{"compound": "CuIn2Al3O8", "space_group": "Cm", "system": "+0.8% biaxial strain in the (001) plane", "method": "DFT (PBE)", "net magnetization [Bohr magnetons per atom]": 0.0}
{"compound": "B1 lithium chloride", "experimental value": "static permittivity = 11.89 (NaCl structure, 300 K)", "method": "PBE+D3(BJ)", "ε(0)": 11}
{"compound": "ZrSiC2", "space_group": "Cm", "system": "-3% uniaxial strain along [001]", "method": "DFT (PBE)", "energy relative to the unstrained structure [meV per atom]": 11.50, "σ (uniaxial, tension positive) [GPa]": -9.884}
{"compound": "O₇ScSi₂Y", "space_group": "C2", "system": "+1.6% biaxial strain parallel to (100)", "method": "HSEsol", "theoretical band-gap energy [eV]": 6.6}
{"compound": "AlBN₂", "space_group": "Pmc2₁", "system": "uniaxially strained by +1% along [100]", "method": "GW (G₀W₀@PBE)", "theoretical band-gap energy [eV]": 5.6}
{"compound": "AlGa₂N₅Y₂", "space_group": "R3̄m", "method": "MACE-MPA-0 (machine-learned potential)", "bulk modulus K [GPa]": 175}
{"compound": "Zr5CuSn3", "space_group": "P63/mcm", "experimental value": "a = 8.6, c = 5.868 Å (X-ray diffraction)", "method": "DFT (PBEsol)", "unit-cell parameter a [Å]": 8.556, "length of lattice vector c [Å]": 5.805, "ρ_calc [g/cm^3]": 7.903, "average nearest-neighbour interatomic distance [Å]": 2.810, "smallest first-neighbour distance of tin [Å]": 2.922, "first-shell Sn bond distance (max.) [Å]": 3.086}
{"compound": "Bi2OSI2", "space_group": "P-4m2", "method": "r2SCAN+D4", "V/N [Å³ per atom]": 28}
{"compound": "CoMnO₇V₂", "space_group": "C2", "system": "uniaxially strained by +1.5% along [010]", "method": "DFT (PBEsol)", "net magnetization [Bohr magnetons per atom]": 0.7}
{"compound": "O₂PbSn", "system": "2D slab, +1.6% in-plane biaxial strain", "method": "DFT-LDA", "electron effective mass m* [m_0]": 0.53}
{"compound": "Ba₂InSe₅Y", "space_group": "Cmc2₁", "system": "under biaxial strain of +4.5% in the (001) plane, other dimensions fixed", "method": "DFT (PBEsol)", "hole effective mass mh* harmonically averaged over directions [m_0]": 0.564, "mean in-plane stress (negative in compression) [GPa]": 3.297}
{"compound": "Co₆MnPt", "space_group": "P4/mmm", "method": "DFT (PBEsol)", "remark": "doubtful", "near-Fermi-level density of states (DOS, window half-width ≈ 0.2 eV) [states/eV per atom]": 1.631, "maximum spin magnetic moment on a single atom [μ_B]": 1.687}
{"compound": "B₄In₂N₃P₃", "space_group": "Amm2", "system": "at 2 GPa", "method": "PBE+D3(BJ)", "unit-cell parameter a [Å]": 6.369, "unit cell dimension b [Å]": 3.171, "length of lattice vector c [Å]": 17.07, "ρ_calc [g/cm^3]": 3.928, "average nearest-neighbour interatomic distance [Å]": 1.692, "smallest first-neighbour distance of indium [Å]": 1.975}
{"compound": "CdSSeSn", "system": "2D slab, -0.8% in-plane biaxial strain", "method": "PET-OMat-S (machine-learned potential)", "remark": "without LO-TO splitting", "top zone-centre optical mode [cm^-1]": 264}
{"compound": "ordered Sr₀.₅Ca₀.₅RuO₃", "space_group": "Imm2", "system": "+2% uniaxial deformation along [100], cell otherwise fixed", "method": "WC", "net magnetization [Bohr magnetons per atom]": 0.4}
{"compound": "ordered Sn₀.₅Ge₀.₄Si₀.₁", "space_group": "R3m", "method": "SevenNet-l3i5 (machine-learned potential)", "bulk modulus K [GPa]": 48}
{"compound": "STeW", "space_group": "R3m", "system": "-0.5% biaxial strain parallel to (0001)", "method": "PBE+D3(BJ)", "unit-cell parameter a [Å]": 3.310, "length of lattice vector c [Å]": 19.37, "ρ_calc [g/cm^3]": 9.312, "average nearest-neighbour interatomic distance [Å]": 2.520, "smallest first-neighbour distance of sulfur [Å]": 2.422, "first-shell S bond distance (max.) [Å]": 2.422}
{"compound": "CuMnTe₂", "space_group": "R3̄m", "method": "DFT-LDA", "net magnetization [Bohr magnetons per atom]": 1.0}
{"compound": "WNb2", "space_group": "P-3m1", "system": "+0.5% biaxial strain in the (0001) plane", "method": "DFT (PBEsol)", "near-Fermi-level density of states (DOS, window half-width ≈ 0.2 eV) [states/eV per atom]": 0.884, "energy relative to the unstrained structure [meV per atom]": 0.597, "mean in-plane stress (negative in compression) [GPa]": 1.060}
{"compound": "scandium orthotantalate", "space_group": "Cmmm", "method": "HSE06 hybrid DFT", "theoretical min. direct gap [eV]": 4.131}
{"compound": "molybdenum monosulfide", "space_group": "P6₃/mmc", "method": "MS2", "near-Fermi-level density of states (DOS, window half-width ≈ 0.2 eV) [states/eV per atom]": 0.964, "average Fermi velocity [10⁵ m/s]": 4.162}
{"compound": "octalithium plumbate", "space_group": "R3̄", "method": "r2SCAN meta-GGA", "remark": "doubtful", "hole effective mass mh* harmonically averaged over directions [m_0]": 1.609}
{"compound": "K4CoO3", "space_group": "Cc", "method": "PBE+U", "theoretical E_CBM − E_VBM over the mesh k-points only (may exceed the true Eg, taken as 0 if below 0.1 eV) [eV]": 1.15}
{"compound": "ordered Sn₀.₃₇₅Si₀.₆₂₅", "space_group": "Pm", "method": "GFN1-xTB (tight binding)", "wavenumber of the lowest-lying optical phonon at the Brillouin zone centre (negative if imaginary) [cm^-1]": 26.06}
{"compound": "ordered Zr₀.₂₅Ti₀.₇₅Si", "space_group": "P2₁/m", "system": "+2.25% uniaxial deformation along [010], cell otherwise fixed", "method": "r2SCAN meta-GGA", "energy relative to the unstrained structure [meV per atom]": 6.040, "σ (uniaxial, tension positive) [GPa]": 5.782}
{"compound": "C₂CrTa", "space_group": "P4/mmm", "method": "DFT (PBE)", "near-Fermi-level density of states (DOS, window half-width ≈ 0.2 eV) [states/eV per atom]": 0.520, "average Fermi velocity [10⁵ m/s]": 3.354, "spin polarization near the Fermi level [%]": 44.47, "Voigt–Reuss–Hill shear modulus [GPa]": 181.4, "aggregate Young's modulus Y (VRH) [GPa]": 444.2, "single-crystal elastic constant C11 [GPa]": 531.8}
{"compound": "HfO₄Sn", "space_group": "Pmmn", "system": "at 8 GPa", "method": "MACE-MPA-0 (machine-learned potential)", "V/N [Å³ per atom]": 11}
{"compound": "SiGe", "space_group": "P63/mmc", "method": "DFT (PBE)", "ρ_calc [g/cm^3]": 4.559, "average nearest-neighbour interatomic distance [Å]": 2.641, "unit-cell parameter a [Å]": 3.825, "length of lattice vector c [Å]": 5.789, "min. NN distance for Si [Å]": 2.641}
{"compound": "O₂₄VZr₁₁", "space_group": "Pmm2", "system": "+1% biaxial strain parallel to (001)", "method": "CHGNet 0.3.0+D3(BJ) (machine-learned potential)", "energy relative to the unstrained structure [meV per atom]": 2.908, "mean in-plane stress (negative in compression) [GPa]": 4.075}
{"compound": "Na3PS4", "space_group": "I-43m", "experimental value": "Na3PS4 (P-421c): band gap = 4.05 eV (powder, UV-vis diffuse reflectance)", "method": "DFT-LDA", "theoretical min. direct gap [eV]": 1.917}
{"compound": "ordered RbBa₁.₅Sr₁.₅", "space_group": "R3m", "method": "SevenNet-0 (machine-learned potential)", "V/N [Å³ per atom]": 64}
{"compound": "TiMoN2", "space_group": "R-3m", "method": "DFT (PBEsol)", "enthalpy of formation [eV per atom]": -1.2}